Calculated properties

## Al3NP2 in P3m1
r2SCAN meta-GGA results
C33: 252.7 GPa
C44: 49.68 GPa
VRH Poisson's ratio: 0.282
HV (empirical estimate): 8.314 GPa
longitudinal sound speed in the polycrystalline material: 8.385 km s⁻¹
speed of sound (shear waves, polycrystal): 4.622 km s⁻¹

## V3Sb2 in R-3m, +2% biaxial strain in the (0001) plane, other dimensions held
DFT (PBEsol) results
calculated E_gap: 0.00 eV
measured: unstrained V3Sb2 (R-3m): band gap 0 eV (a metal, no gap)

## PdNi2 in Immm
AM05 results
net spin moment: 0.58 Bohr magnetons per atom

## K4CdAs2 in R-3m
DFT-LDA results
hole eff. mass (directional harmonic avg.): 1.902 m₀